{"compound": "ordered Mg₀.₂Cd₀.₈S₀.₄Se₀.₆", "space_group": "Imm2", "system": "(001) plane strained biaxially by +3%", "method": "AM05", "calculated band gap E_g [eV]": 0.95}
{"compound": "LaNiGe", "space_group": "I41md", "method": "r²SCAN", "unit-cell edge length a [Å]": 4.215, "cell parameter along the c axis [Å]": 14.27, "mass density [g/cc]": 7.082, "nearest-neighbor distance averaged over all atoms [Å]": 2.643, "measured": "a = 4.208 Å (single crystal, single-crystal X-ray diffraction)"}
{"compound": "Ti2Co", "space_group": "I4/mmm", "system": "at 8 GPa", "method": "rev-vdW-DF2", "remark": "without LO-TO splitting", "highest Γ-point phonon frequency [cm⁻¹]": 349}
{"compound": "Ru₄YLa", "space_group": "F-43m", "method": "HSE06", "average DOS within approximately ±0.2 eV of the Fermi level [states/eV per atom]": 0.615}
{"compound": "delafossite AgAlO2", "space_group": "R-3m", "system": "+0.8% biaxial strain in the (10-10) plane", "method": "TM", "mean atomic volume [Å³/atom]": 11.1, "measured": "unstrained AgAlO2 (P63/mmc): volume 11.09 Å³/atom (diffraction)"}
{"compound": "ordered Cd₀.₂₅Mg₀.₇₅S₀.₇₅Se₀.₂₅", "space_group": "Pmm2", "method": "SevenNet-l3i5+D3(BJ) (machine-learned potential)", "mean atomic volume [Å³/atom]": 23.8}
{"compound": "Al₂TlMn", "space_group": "I4/mmm", "method": "HISS", "remark": "not the ground state", "mean atomic volume [Å³/atom]": 19.4}
{"compound": "MgPt6Al", "space_group": "P4/mmm", "method": "LDA", "average DOS within approximately ±0.2 eV of the Fermi level [states/eV per atom]": 0.675}
{"compound": "SnIn₂CdAs₄", "space_group": "I-42m", "method": "GGA-PBEsol", "E_f [eV/atom]": -0.14}
{"compound": "LaHS2", "space_group": "P21/m", "system": "-2% uniaxial strain along [100]", "method": "HSE06", "remark": "without LO-TO splitting", "highest Γ-point phonon frequency [cm⁻¹]": 2707}
{"compound": "Cu₂Si", "space_group": "Immm", "method": "optB88-vdW", "average DOS within approximately ±0.2 eV of the Fermi level [states/eV per atom]": 0.276, "mean magnitude of the group velocity on the Fermi surface [10⁵ m/s]": 9.132, "polarization-averaged intraband plasma energy [eV]": 7.793, "orientation-averaged ρλ product [10⁻¹⁶ Ω m²]": 8.449}
{"compound": "Mo₅V₃", "space_group": "P4/mmm", "method": "PET-OMat-S (machine-learned potential)", "B_0 [GPa]": 227}
{"compound": "ZrSnS3Te", "space_group": "P3m1", "method": "r²SCAN+rVV10", "E_f [eV/atom]": -1.02}
{"compound": "Cu₄CdSrO₆", "space_group": "Pmm2", "method": "GGA-PBEsol", "mean atomic volume [Å³/atom]": 12.4}
{"compound": "In2GaAlP4", "space_group": "Cm", "method": "r²SCAN+D3(BJ)", "remark": "doubtful: it includes the strain energy of another functional's geometry", "E_f [eV/atom]": -0.45}
{"compound": "AlSbSiSe", "space_group": "P3m1", "method": "r²SCAN+D4", "E_f [eV/atom]": -0.34}
{"compound": "BiIn₂AgI₆", "space_group": "R3", "method": "vdW-DF3-opt2", "calculated direct gap E_g,dir [eV]": 1.456}
{"compound": "ordered Ta₂.₅Nb₀.₅Si₂", "space_group": "P4/m", "method": "r²SCAN", "mass density [g/cc]": 11.76, "nearest-neighbor distance averaged over all atoms [Å]": 2.531, "unit-cell edge length a [Å]": 6.690, "cell parameter along the c axis [Å]": 3.502, "mean separation ⟨d⟩ between niobium and its 4 closest neighbors [Å]": 2.627, "mean separation ⟨d⟩ between tantalum and its 4 closest neighbors [Å]": 2.630}
{"compound": "ScIn2N3", "space_group": "P3m1", "system": "+1% biaxial strain in the (0001) plane", "method": "r²SCAN", "strain perpendicular to the (0001) plane [%]": -0.718}
{"compound": "InScY", "space_group": "P4/nmm", "method": "HSE06", "remark": "doubtful: it includes the strain energy of another functional's geometry", "E_f [eV/atom]": -0.47}
{"compound": "Rh2LiSi2", "space_group": "P4/mbm", "method": "r²SCAN", "remark": "doubtful", "electrical resistivity at 300 K [μΩ cm]": 24.3}
{"compound": "MgBaAsF", "space_group": "P4/nmm", "method": "vdW-DF-C09", "calculated direct gap E_g,dir [eV]": 1.711}
{"compound": "Co₂CaGe₂", "space_group": "I4/mmm", "method": "HSE06", "lowest q = 0 optical phonon frequency ν_opt (minus sign if imaginary) [cm⁻¹]": 164.1}
{"compound": "AuLaS₂", "space_group": "R-3m", "method": "vdW-DF3-opt2", "E_f [eV/atom]": -1.38}
{"compound": "Ta₂O₅", "space_group": "Cmmm", "system": "(010) plane strained biaxially by +0.8%", "method": "r²SCAN", "unit-cell edge length a [Å]": 3.869, "lattice parameter b [Å]": 12.97, "cell parameter along the c axis [Å]": 3.889, "mass density [g/cc]": 7.520, "nearest-neighbor distance averaged over all atoms [Å]": 1.940, "smallest first-neighbour distance of tantalum [Å]": 1.898, "measured": "unstrained Ta2O5 (phase not stated): density 8.2 g/cm³ (given as specific gravity)"}
{"compound": "RuIrMn₂Y₂Ge₄", "space_group": "C222", "method": "HSE06", "mean atomic volume [Å³/atom]": 17.6}
{"compound": "A15 Cr₃Si", "system": "-3.6% biaxial strain in (110), no Poisson relaxation", "method": "HSE06", "remark": "without LO-TO splitting", "highest Γ-point phonon frequency [cm⁻¹]": 514}
{"compound": "SnNa₂Br₄", "space_group": "Cmmm", "method": "r²SCAN", "mean atomic volume [Å³/atom]": 31.1}
{"compound": "MoNbSi₂", "space_group": "P3m1", "system": "in the unit cell of NbMoAs₂", "method": "HSE06", "calculated band gap E_g [eV]": 0.00}
{"compound": "Ni₂PtIrSi₂", "space_group": "P4mm", "method": "HSE06", "E_f [eV/atom]": -0.69}
{"compound": "MgScPt", "space_group": "I4mm", "method": "r²SCAN", "E_f [eV/atom]": -0.84}
{"compound": "Rh₂Ni", "space_group": "Immm", "method": "SCAN+rVV10", "E_f [eV/atom]": 0.05}